DFT results

[PET-OMAD-S (machine-learned potential)] HfTaC2 in Cm: B0 = 269 GPa
[PET-OMat-S (machine-learned potential)] Mn2PtPd in Pmmm (remark: doubtful: it relaxed to a cell whose proportions differ from the given one's by over 8%): B0 = 121 GPa
[GGA-PBEsol] Nb2Mo in Fmmm: B0 = 211 GPa
[PET-OMAD-S (machine-learned potential)] Ta3C2Si in P63/mmc: B0 = 237 GPa
[MACE-MPA-0 (machine-learned potential)] Co4Mn3Al in Im-3m: B0 = 185 GPa
[GGA-PBEsol] titanium orthosilicate in F-43m, in the unit cell of ZrSiO4: B0 = 66 GPa
[MACE-MPA-0 (machine-learned potential)] Co2FeCd in P4/mmm: B0 = 144 GPa
[PET-OMAD-S (machine-learned potential)] LuInN2 in P4/mmm: B0 = 133 GPa
[PET-MAD-S 1.6 (machine-learned potential)] Ti5C2N3 in R-3m: B0 = 259 GPa
[PET-OMAD-S (machine-learned potential)] HfZr3N4 in P-3m1, P-3m1 ordered phase, 25% dissimilar pairs: B0 = 230 GPa
[MACE-MPA-0 (machine-learned potential)] Mg4MnO5 in I4/mmm: B0 = 138 GPa
[AM05] ZrSF2 in P4/mmm: B0 = 89 GPa
[MACE-MPA-0 (machine-learned potential)] ScPd in Pm-3m: B0 = 99 GPa
[EAM (force field)] Fe2PtPd in I4/mmm: B0 = 188 GPa
[PET-MAD-S 1.6 (machine-learned potential)] Mg2STe in P3m1: B0 = 44 GPa
[LDA] arsenic in Pm-3m: B0 = 95 GPa; vs measured: As (R-3m): bulk modulus 59 GPa
[rigid-ion Morse (force field)] Mg3ZnO4 in P4/mmm: B0 = 173 GPa
[rev-vdW-DF2] MgGa3 in Pm-3m: B0 = 49 GPa
[LAK] BN in F-43m: B0 = 385 GPa; vs measured: bulk modulus 381 GPa (zincblende, single crystal, Brillouin scattering)
[PET-OMAD-S (machine-learned potential)] GaIn2N3 in P-3m1: B0 = 181 GPa
[PET-MAD-S 1.6 (machine-learned potential)] GaAlNAs in Pmm2, in the unit cell of GaAlNP: B0 = 145 GPa
[GGA-PBE] Hf3Si3N8 in P-6: B0 = 159 GPa
[SevenNet-0 (machine-learned potential)] MnSn3Te4 in Pm-3m (remark: not the ground state): B0 = 28 GPa
[PET-OMat-S+D3(BJ) (machine-learned potential)] sodium thioantimonite in R3c: B0 = 29 GPa
[ADP (force field)] nickel, relaxed from Fmmm: B0 = 181 GPa; vs measured: bulk modulus 177 GPa (polycrystal, 293 K, soft)
[PET-OMat-S (machine-learned potential)] HfZr2TiSi4 in Pm: B0 = 142 GPa
[PET-MAD-S 1.6 (machine-learned potential)] Li2Ca4HgCd in R-3m: B0 = 26 GPa
[SevenNet-l3i5 (machine-learned potential)] CoRuPt2Ni4 in Pmmm: B0 = 218 GPa
[SevenNet-0 (machine-learned potential)] gadolinium orthogallate in R3c: B0 = 131 GPa
[r²SCAN] wurtzite mercury telluride: B0 = 40 GPa; vs measured: HgTe (F-43m): bulk modulus 42.2 GPa (quoted from Landolt-Börnstein)
[PET-OMat-S (machine-learned potential)] Hf2VC3 in I4/mmm: B0 = 241 GPa
[MACE-MPA-0 (machine-learned potential)] Fe2MnNiB4 in Pm: B0 = 219 GPa